First-principles data

| Formula | Symmetry | Case | Method | Result | experiment |
|---|---|---|---|---|---|
| wurtzite-derived Zn2SbN3 | - | - | HSE06 | computed E_g^dir 1.61 eV; computed band gap with SOC 1.61 eV; mass density 6.30 g cm⁻³; energy above the lowest-energy combination of other phases 166 meV per atom | Zn2SbN3 (alloy, P63mc): band gap 1.55 eV (film, 4.25 K, near-band-edge photoluminescence) |
| stannite Ag2ZnSnS4 | - | - | HSE06 | computed E_g^dir 1.36 eV; computed band gap with SOC 1.34 eV | - |
| rhombohedral calcium magnesium sulfide (CaMgS2) | R-3m, rhombohedral | - | HSE06 | computed E_g^dir 4.77 eV | - |
| wurtzite BeO | - | - | HSE06 | computed E_g^dir 9.64 eV; mass density 3.05 g cm⁻³; energy above the lowest-energy combination of other phases -2862 meV per atom | band gap 10.6 eV (wurtzite), density 3000 kg/m³ (300 K) |
| tetragonal barium gallium iodide (BaGa2I6) | P4_2/m, tetragonal | - | HSE06 | computed E_g^dir 3.42 eV | - |
| rhombohedral barium zirconium ruthenium oxide (Ba4ZrRu3O12) | R-3m, rhombohedral | - | HSE06 | computed E_g^dir 1.37 eV | - |
| ScV3O9 | P21/m | no spin | HSE06 | computed E_g^dir 1.95 eV; mass density 4.36 g cm⁻³ | - |
| Cu2ZnSnTeSe3 | Cm | - | HSE06 | computed E_g^dir 0.53 eV; computed band gap with SOC 0.44 eV | - |
| defect chalcopyrite ZnGa2Te4 | - | - | HSE06+D3 | computed E_g^dir 2.02 eV; computed band gap with SOC 1.34 eV; mass density 5.88 g cm⁻³; energy above the lowest-energy combination of other phases -19 meV per atom | band gap 1.35 eV (defect chalcopyrite, 298 K, structure uncertain), density 5.67 g/cm³ (defect chalcopyrite, structure type marked uncertain) |
| rhombohedral ZnGaPS | R3m, rhombohedral | - | HSE06 | computed E_g^dir 2.85 eV; computed band gap with SOC 2.75 eV | - |
| monoclinic sodium yttrium oxide (NaYO2) | C2/c, monoclinic | - | HSE06 | computed E_g^dir 5.96 eV; computed band gap with SOC 5.94 eV | - |
| Ba4CoNbO8 | Cmmm | - | HSE06 | computed E_g^dir 3.17 eV | - |
| tetragonal barium zirconium sulfide (Ba2ZrS4) | I4/mmm, tetragonal | - | HSE06 | computed E_g^dir 1.52 eV; computed band gap with SOC 1.35 eV | - |
| chalcopyrite CuGaS2 | I-42d, tetragonal | - | HSE06 | computed E_g^dir 2.15 eV | band gap 2.4 eV (chalcopyrite) |
| Ni2Ge3O8 | C2/m | - | HSE06 | computed E_g^dir 4.15 eV; computed band gap with SOC 4.15 eV | - |
| orthorhombic TiNbSbO6 | Pna2_1, orthorhombic | - | HSE06 | computed E_g^dir 3.28 eV; computed band gap with SOC 3.15 eV | - |